SnSi2O6 (space group C2) by hybrid DFT (HSE06) → computed band gap 5.2 eV
In2Fe2CSe (space group P4mm), -0.8% equibiaxial strain in (001) by DFT-PBEsol → density of states within about 0.2 eV of the Fermi level 0.518 states/eV per atom, energy relative to the unstrained cell 1.630 meV/atom, mean in-plane stress, positive in tension -1.768 GPa
LaRe3Si2 (space group P6/mmm), +3% equibiaxial strain in (0001) by DFT-PBEsol → mean in-plane stress, positive in tension 8.790 GPa
wurtzite BeO, +2.4% biaxial strain parallel to (10-10), zero out-of-plane strain by GW (G₀W₀@LDA) → computed smallest direct gap 10.04 eV; vs experimental value: unstrained BeO (wurtzite, P63mc): band gap 10.6 eV
InGaO3 (space group R-3c) by SevenNet-0 (machine-learned potential) → formation energy -1.6 eV per atom
Mo3Co (space group Cmmm) by DFT (LDA) (remark: doubtful) → density of states within about 0.2 eV of the Fermi level 0.713 states/eV per atom
HgS (space group P63mc) by vdW-DF-C09 → volume 26 Å³ per atom; vs experimental value: HgS (F-43m): volume 25.05 Å³/atom (diffraction)
YSc2In3N6 (space group C2/m) by DFT-PBEsol → volume 12 Å³ per atom
WMo3Se2Te6 (space group P3m1) by rev-vdW-DF2 → formation energy -0.3 eV per atom
AuGeN (space group P6_3mc) by MS2 (remark: doubtful: it includes the strain energy of another functional's geometry) → formation energy 0.3 eV per atom
In2Ga3AlN6 (space group Pm), +0.75% equibiaxial strain in (001) by DFT-PBE → longest distance from In to its first shell of neighbours 2.192 Å, strain normal to the (001) plane -0.340 %
Au5As (space group R32) by SevenNet-l3i5 (machine-learned potential) → lowest optical phonon at the zone centre (negative if imaginary) -55.84 cm⁻¹
CrRe2MoO12 (space group P4mm) by SevenNet-0 (machine-learned potential) → lowest optical phonon at the zone centre (negative if imaginary) -108.9 cm⁻¹
YbPd2Pb2 (space group I4/mmm) by PET-OMat-S (machine-learned potential) (remark: doubtful: it relaxed to a cell whose proportions differ from the given one's by over 8%) → volume 24 Å³ per atom
ZrSi2O6 (space group C2) by DFT-PBE → computed smallest direct gap 5.411 eV
V6CN2 (space group P312) by PET-MAD-S 1.6 (machine-learned potential) (remark: without LO-TO splitting) → highest zone-center phonon 691 cm⁻¹
PdNi3Si4 (space group Pm) by SevenNet-l3i5 (machine-learned potential) (remark: without LO-TO splitting) → highest zone-center phonon 381 cm⁻¹
ZrTi3NbN5 (space group I4mm) by LAK → formation energy -1.6 eV per atom
Cu3VO4 (space group I-42m) by AM05 (remark: doubtful: the gap is so narrow that the bands may be crossed or inverted) → computed smallest direct gap 0.216 eV; vs experimental value: optical gap 1.17 eV (roughly, at an unstated temperature, by diffuse reflectance, on a powder)
Rh5Ga2As (space group Pbam), +1.5% biaxial strain parallel to (100), zero out-of-plane strain by DFT-PBE → computed band gap 0.0 eV
Si3Sb4 (space group P63/m) by DFT-PBEsol → computed band gap 0.0 eV
ordered Zr0.5Ti0.5Si (space group P2_1/m), -4.5% equibiaxial strain in (100) by DFT-PBEsol → density of states within about 0.2 eV of the Fermi level 0.325 states/eV per atom, energy relative to the unstrained cell 75.41 meV/atom, mean in-plane stress, positive in tension -17.55 GPa
Sn5MgO6 (space group P4mm), +1.6% biaxial strain parallel to (001), zero out-of-plane strain by PBE0@PBE → computed smallest direct gap 2.734 eV
ScBN2 (space group Cm) by DFT-PBE → formation energy -1.0 eV per atom
Be2TeSe (space group P-4m2) by HSE06@PBE → computed smallest direct gap 2.612 eV
OsCoNiSi6 (space group P3m1) by MACE-MPA-0 (machine-learned potential) → volume 14 Å³ per atom
beta-PtO2, -2.4% equibiaxial strain in (001) by DFT-PBE → longest distance from Pt to its first shell of neighbours 2.029 Å, strain normal to the (001) plane 1.628 %
Cu2SnHfO4 (space group Cm) by DFT (LDA) → volume 13 Å³ per atom
BaAg2Ga (space group R-3m), +0.5% equibiaxial strain in (0001) by DFT (LDA) → density of states within about 0.2 eV of the Fermi level 0.547 states/eV per atom
SrPbSnTiO6 (space group I-4), +0.75% equibiaxial strain in (100) by PET-OMat-S (machine-learned potential) → volume 13 Å³ per atom
LiAgClBr (space group P4/mmm), +2.4% equibiaxial strain in (100) by DFT-PBEsol → energy relative to the unstrained cell 4.084 meV/atom, mean in-plane stress, positive in tension 1.373 GPa
ordered Ge0.25Si0.75O2 (space group P3) by PET-OMAD-S (machine-learned potential) → volume 16 Å³ per atom